First-principles data

With r2SCAN+D4, we obtain for AgCu2K3C6 in C2/m a volume of 22.5 Å³ per atom.

With DFT-r2SCAN, we obtain for In3BP2Sb2 in Cm a volume of 25.8 Å³ per atom.

Calculations on SnHgNa2SSe3 in Cm with PET-MAD-S 1.6 (machine-learned potential) yield a volume of 29.8 Å³ per atom.

With DFT-r2SCAN, we obtain for cubic BiCaAu a volume of 27.5 Å³ per atom. When it is measured, the volume is 26.80 Å³/atom (diffraction).

With HISS, we obtain for AgSb3S6 in C2/m a volume of 23.7 Å³ per atom.

With PET-OMAD-S+D3(BJ) (machine-learned potential), we obtain for ordered BaS0.25Se0.75 in Cmmm a volume of 33.1 Å³ per atom.

Calculations on ordered In0.75Al0.25As0.5Sb0.5 in P3m1 with mBEEF yield a volume of 30.2 Å³ per atom.

Calculations on stannite InZn2CuS4 with PET-OMAD-S (machine-learned potential) yield a volume of 20.0 Å³ per atom.